Nb7Ti (space group I4/mmm), (100) surface by LDA -> work function Φ 4.78 eV
HfSe2S (space group P2_1/m) by the study of doping limits (r2SCAN+rVV10, against HSE06's band edges) -> n-type doping limit below the conduction band minimum -0.92 eV, p-type doping limit above the VBM -0.47 eV
Ti6ZnGa (space group P-6m2) by r2SCAN -> max. atomic moment 0.72 Bohr magnetons, μ_0M_s 0.01 T, spin polarization ratio at the Fermi energy (absolute value) 9 %
ErPt2Cu (space group P4/mmm) by r2SCAN (remark: 4f levels left out) -> theoretical E_gap 0.00 eV
Ca2K2Si2O7 (space group P6_3/mmc) by HSE06 -> theoretical E_gap 4.42 eV
WCdN2 (space group P6_3mc) by r2SCAN+rVV10 -> crystal density 11.33 g/cm3, formation energy with respect to competing phases 127 meV/atom, cohesive energy 5.10 eV per atom, density of states at the Fermi level 0.13 per eV per atom
LaTaO4 (space group Cmc21) by DD-RSH-CAM with spin-orbit coupling -> theoretical excess of the smallest direct bandgap over the fundamental bandgap at the DD-RSH-CAM level 0.10 eV
Ni5CoY2 (space group R3m) by r2SCAN -> V/N 14.2 A^3/atom
Al5Cu6 (space group Cmm2) by r2SCAN -> formation energy -0.22 eV per atom
Rh2Sn3 (space group P63/mmc), (20-21) surface by r2SCAN -> E_surf 1.10 J/m²
scheelite-type ZnSrF4 by r2SCAN -> V/N 14.4 A^3/atom [experiment: volume = 14.42 Å³/atom (diffraction)]
AuPd3Ca2 (space group R-3m) by r2SCAN -> shear elastic modulus 41 GPa, elastic modulus (E) 109 GPa
Cu2AgAsTe4 (space group I-42m) by r2SCAN -> compression modulus 52 GPa
hcp Ag (space group P6_3/mmc) by r2SCAN -> formation energy 0.01 eV per atom
Mg4Al (space group C2/m) by r2SCAN+rVV10 -> shear elastic modulus 19 GPa, elastic modulus (E) 50 GPa
Ti35Mg (space group P-6m2) by LDA -> magnetic moment 0.00 μ_B/atom